GGA-PBEsol gives Ca₅B₃O₉F (space group No. 8) (under uniaxial strain of +0.75% in the [010] direction) a calculated band gap of 4.28 eV.
r²SCAN predicts that Rb₂LiAlF₆ (rubidium lithium aluminum fluoride) (space group No. 164) (-2% equibiaxial strain in (11-20)) (remark: without LO-TO splitting) has a top optical phonon of 738 cm-1.
r²SCAN predicts that InAlAsBi (space group No. 59) (cell parameters taken from InAlAsSb) has a calculated band gap of 0.00 eV.
DFT-LDA gives Ba3As2 (space group P-3m1) (remark: doubtful: the gap is so narrow that the bands may be crossed or inverted) a calculated smallest direct gap of 0.174 eV.
GGA-PBEsol predicts that GaInAsSb (space group No. 156) (remark: without LO-TO splitting) has a top optical phonon of 250 cm-1.
HSE predicts that Ag3Co3Se5S (space group Cm) has an energy of formation of -0.35 eV/atom.
SG4 gives Ca₃SeC₃ (space group No. 187) (under uniaxial strain of -1.5% in the [0001] direction) a lowest optical phonon at the zone centre (negative if imaginary) of 79.60 cm⁻¹.
r²SCAN+rVV10 gives MgTe (magnesium telluride) (space group No. 166) (under uniaxial strain of -1% in the [11-20] direction) an energy relative to the unstrained cell of 0.372 meV/atom and a uniaxial stress, positive in tension of -0.360 GPa.
DFT-LDA gives HfNbCN (space group No. 160) (remark: doubtful: it includes the strain energy of another functional's geometry) an energy of formation of -1.38 eV/atom.
GW (G0W0 from HSE06) predicts that Sc₂AlN₃ (scandium aluminum nitride) (space group No. 15) has a calculated band gap of 1.77 eV.
r²SCAN predicts that the Ta-Nb-Pd compound TaNb₂Pd₃ (space group No. 123) has a resistivity from phonons at 300 K (in the basal plane) of 16.99 μΩ cm, a resistivity from phonons at 300 K (along c) of 15.46 μΩ cm, an electron-phonon coupling constant λ of 0.557 and an electrons' mean free path at 300 K of 4.976 nm.
AM05 predicts that Ni₂ScGe₂ (nickel scandium germanide) (space group No. 139) has a lowest optical phonon at the zone centre (negative if imaginary) of 95.99 cm⁻¹.
SOGGA11 predicts that Ta₃GaC₂ (tantalum gallium carbide) (space group No. 194) has a density of states within about 0.4 eV of the Fermi level of 0.250 states/eV per atom.
vdW-DF-C09 predicts that Al₃NPAs (space group No. 44) (under uniaxial strain of +0.5% in the [010] direction) has an energy relative to the unstrained cell of 0.177 meV/atom and a uniaxial stress, positive in tension of 0.648 GPa.
DFT-LDA gives ReSTe (space group No. 216) (remark: doubtful: it includes the strain energy of another functional's geometry) an energy of formation of -0.47 eV/atom.
rSCAN predicts that V2WRh (space group P4/mmm) has an energy of formation of -0.22 eV/atom.
PBE0-1/3 predicts that ordered Hf₀.₇₅Zr₀.₂₅Se₂ (space group No. 164) (at 1 gigapascals) has a calculated smallest direct gap of 2.884 eV.
GGA-PBEsol gives Y3Ag4InS8 (space group C2/m) a hole mass (harmonic mean over directions) of 0.526 m_e.
DFT-LDA gives the Mg-Zn-Zr-Rh compound MgZn₃Zr₄Rh₄ (space group No. 107) (under uniaxial strain of -2.4% in the [001] direction) a density of states within about 0.4 eV of the Fermi level of 0.632 states/eV per atom.
optPBE-vdW predicts that the Ir-Co-Al compound Ir₂CoAl₄ (space group No. 166) has a density of states within about 0.2 eV of the Fermi level of 0.556 states/eV per atom.
N12 gives NaCd₂GaSe₂S₂ (space group No. 42) (remark: doubtful: it includes the strain energy of another functional's geometry) an energy of formation of -0.69 eV/atom.
r²SCAN+D3(BJ)-ATM gives the Ta-Mo compound TaMo₈ (space group No. 139) ([001], [100] shear strain component = +1.5%) a density of states within about 0.2 eV of the Fermi level of 0.481 states/eV per atom, an energy relative to the unstrained cell of 1.132 meV/atom and a shear stress of 1.562 GPa.
r²SCAN predicts that rhombohedral KNbO3 (space group R3m) has a volume of 13.0 Å³/atom. Experimentally, KNbO3 (P4mm) has a volume of 12.98 Å³/atom (diffraction).
HSE predicts that FeVO₄ (iron vanadium oxide) (space group No. 22) has a largest spin moment on one atom of 4.052 μB. Measurements on FeVO4 (P-1) find an ordered moment of 4.51 μB (for Fe, the largest of three sites, along the ellipse's major axis, at 2 K, by neutron diffraction).